compound	symmetry	theory	elastic Debye temperature [K]	observed
Al12Ag3Au	Im-3m	EAM (force field)	293.6	-
GaAl4As5	Imm2	PET-OMat-S (machine-learned potential)	368.6	-
zinc-blende SiGe	-	rSCAN	477.7	-
Al5GaN4P2	P31m	PET-OMat-S (machine-learned potential)	668.9	-
Ga2AsSb	Pmc2_1	MACE-MPA-0+D3(BJ) (machine-learned potential)	267.3	-
BaNCSI	P2_1/m	MACE-MPA-0+D3(BJ) (machine-learned potential)	181.5	-
CdHfRe2Fe2	Pm	MACE-MPA-0 (machine-learned potential)	289.1	-
TaNb	Pm-3m	PET-OMAD-S (machine-learned potential)	162.6	TaNb (alloy, Im-3m): Debye temperature 239 K (calorimetric, T³ term of normal-state heat capacity)
CdHgTe2	P-4m2	PET-MAD-S 1.6 (machine-learned potential)	115.0	-
LaSbO4	Cmc2_1	SevenNet-0 (machine-learned potential)	423.5	-
BaSrHfTiO6	F-43m	PBE	534.6	-
Cs3HF2	Immm	LDA	175.8	-
InAlO3	Imma	SevenNet-l3i5+D3(BJ) (machine-learned potential)	618.5	-
Ta4NbVN6	P-6	PET-OMAD-S (machine-learned potential)	560.8	-
ZrSc2Ru3P3	Amm2	MACE-MPA-0 (machine-learned potential)	470.4	-
NiAg3Al6	P-3m1	MACE-MPA-0 (machine-learned potential)	282.7	-